Simulation summary

Within PET-OMAD-S (machine-learned potential), bütschliite K2CaC2O6 (biaxial ε∥ = -0.5%, (0001) plane) is found to have a strain energy per atom of 0.284 meV atom⁻¹ and an average of the two in-plane principal stresses (tension taken as positive) of -0.682 GPa. L12 Ag3Mg (Pm-3m) was studied in GGA-PBE, where its mass density equals 8.018 g/cm3, its average nearest-neighbor distance equals 2.942 Å, its lattice constant a equals 4.161 Å and its average distance from the Mg site to its 12 nearest neighbors equals 2.942 Å. In the lab, Ag3Mg (Pm-3m) shows a = 4.109 Å (diffraction). Ge5SiN8 (R-3m) (+3% biaxial strain in the (0001) plane) was studied in PET-OMat-S+D3(BJ) (machine-learned potential), where its strain energy per atom equals 29.63 meV atom⁻¹ and its average of the two in-plane principal stresses (tension taken as positive) equals 15.25 GPa. Within DFT-LDA, Cs2AgInCl6 double perovskite (Fm-3m) (at 0.5 GPa) is found to have a calculated bandgap energy of 0.63 eV. Within GGA-PBEsol, Cd2ZnTe3 (No. 119) (-1% [001] uniaxial strain) (remark: without LO-TO splitting) is found to have an ω_max(Γ) of 173 cm⁻¹. Within r2SCAN meta-GGA, SnGeSi2O8 (No. 1) (biaxial ε∥ = +1.5%, (001) plane) is found to have a calculated bandgap energy of 3.67 eV. Within SevenNet-0 (machine-learned potential), MgZnGe2O6 (No. 146) (biaxial ε∥ = +4.5%, (0001) plane) is found to have a strain energy per atom of 48.10 meV atom⁻¹ and an average of the two in-plane principal stresses (tension taken as positive) of 15.92 GPa. Sb2STe2 (R3m) (+0.75% biaxial strain in the (0001) plane) was studied in HSE06@PBE, where its calculated minimum direct energy gap equals 0.577 eV. Ge4Si3C (No. 8) ((001) plane strained biaxially by -3.6%, remaining dimensions unchanged) was studied in r2SCAN meta-GGA, where its average nearest-neighbor distance equals 2.133 Å, its shortest bond length from Si to its first coordination sphere equals 1.921 Å and its largest Si–ligand distance in the first coordination shell equals 2.356 Å. GeSiO4 (P321) (+1% biaxial strain in the (0001) plane) was studied in GGA-PBEsol, where its strain energy per atom equals 0.546 meV atom⁻¹ and its average of the two in-plane principal stresses (tension taken as positive) equals 0.616 GPa. Within GW (G0W0@PBE), Na4BaS2I2 (No. 123) is found to have a calculated minimum direct energy gap of 3.626 eV. Within Tersoff (force field), ordered Si0.375Ge0.625 (No. 8) is found to have a volume of 21.6 Å^3/atom. TaNbC2 (P-6m2) (+2.4% biaxial strain in the (10-10) plane, other dimensions held) was studied in PET-OMAD-S (machine-learned potential), where its strain energy per atom equals 27.89 meV atom⁻¹ and its average of the two in-plane principal stresses (tension taken as positive) equals 15.78 GPa. Within SevenNet-0 (machine-learned potential), NaZnSn (No. 194) (remark: doubtful: it relaxed to a cell whose proportions differ from the given one's by over 8%) is found to have a bulk modulus of 29 GPa. Sr2HfRuO6 (No. 87) was studied in WC, where its calculated bandgap energy equals 0.00 eV. Within GGA-PBE, a freestanding sheet of NbW2S5Se (+3% uniaxial strain along the shortest lattice vector) is found to have an in-plane lateral strain of -0.793 %. Within GGA-PBE, BiAlO3 (I4/mcm) is found to have an E_f of -2.01 eV/atom. Within GGA-PBEsol, CoFe (No. 65) (uniaxially strained by +2.25% along [001], zero transverse strain) is found to have a DOS near EF (about ±0.2 eV) of 0.886 states/eV per atom, an average Fermi velocity of 3.590 10⁵ m/s, a spin polarisation in the vicinity of the Fermi level of -61.37 %, a maximum site-projected spin moment of 2.585 Bohr magnetons, a strain energy per atom of 5.676 meV atom⁻¹ and a tension-positive uniaxial stress of 8.149 GPa. When unstrained CoFe (Pm-3m) is measured, the ordered moment is 2.9 μB (for Fe). TiTaNbN3 (Pmm2) (+2% uniaxial strain along [001]) was studied in GGA-PBEsol, where its largest Ta–ligand distance in the first coordination shell equals 2.199 Å and its mean ε_trans equals -0.421 %. InGaAl2S6 (No. 146) was studied in HSE06@PBE, where its calculated bandgap energy equals 2.21 eV. TiMoN2 (No. 156) (biaxial ε∥ = -3%, (0001) plane) was studied in GGA-PBE, where its relative change in the (0001) interplanar spacing equals 1.511 %. BaSrZr2O6 (No. 123) (P = 8 GPa) was studied in PBE0@PBE, where its calculated minimum direct energy gap equals 6.149 eV. TiTaMo2 (No. 123) was studied in revPBE, where its E_f equals -0.09 eV/atom. FeMn2Pt (No. 47) (cell parameters taken from FePd2Pt) was studied in GGA-PBE, where its DOS near EF (about ±0.2 eV) equals 1.351 states/eV per atom, its average Fermi velocity equals 2.206 10⁵ m/s, its spin polarisation in the vicinity of the Fermi level equals -2.43 % and its maximum site-projected spin moment equals 3.210 Bohr magnetons. Within HSE06 hybrid DFT, zinc oxide (No. 216) is found to have a calculated bandgap energy of 2.37 eV. As measured, it has a band gap of 3.27 eV (zinc blende). Within EAM (force field), Pt2AgCu5 (No. 65) (biaxial ε∥ = -1.5%, (010) plane) is found to have a volume of 12.6 Å^3/atom. Within GGA-PBE, CoCu (No. 187) (uniaxially strained by +1.6% along [11-20], zero transverse strain) is found to have a net magnetic moment μ of 0.80 Bohr magnetons per atom. ordered Sn0.2Si0.8C (No. 156) was studied in vdW-DF-C09, where its average electron effective mass equals 0.33 mₑ. SnAs2S4 (Pnma) was studied in r2SCAN meta-GGA, where its hole conductivity effective mass (directional harmonic mean) equals 1.495 mₑ. Within GGA-PBE, HfSiC2 (No. 115) is found to have a lowest zone-center optical phonon frequency (negative if imaginary) of 215.0 cm⁻¹. Within GGA-PBE, MgCdZn3O5 (No. 160) (biaxial ε∥ = -1.5%, (10-10) plane) is found to have a volume of 13.0 Å^3/atom. Within GGA-PBE, MgCdSSe (No. 25) is found to have a Debye temperature derived from elastic moduli of 234.1 K.